Calculated properties

compound & symmetry & case & functional & remark & result & experiment \\
\hline
AlPt2 & Pnma & - & HSE06 & doubtful: it includes the strain energy of another functional's geometry & heat of formation -1.0 eV atom⁻¹ & AlPt2 (Pmma): formation enthalpy -264 kJ/mol (quoted from the de Boer 1988 and Pretorius 1991 compilations) \\
Au4Ti(100) & I4/m & 6.5 Å thin film & r2SCAN & - & calculated band gap 0.0 eV & - \\
PbBrI(001) & Pnma & 10.6 Å thin film & PBEsol+D3(BJ) & - & conduction band minimum below the vacuum level 4.0 eV & - \\
CaSr5Se6 & P-62m & - & r2SCAN & - & electron band mass 0.54 m_0 & - \\